Pd₂InGa(112̄0) slab [P6₃/mmc, hexagonal], 8.3 Å film by HSE06 hybrid DFT => calculated band gap 0.0 eV
wurtzite cadmium telluride by HSE06 hybrid DFT => calculated band gap 1.6 eV; vs expt.: CdTe (P63mc): band gap = 1.47 eV (film, UV-Vis absorption)
Sn3Si4C3 [Cm] by HSE12 => calculated band gap 0.0 eV
Ca2LaNi [P4mm] by HSE06 hybrid DFT => calculated band gap 0.0 eV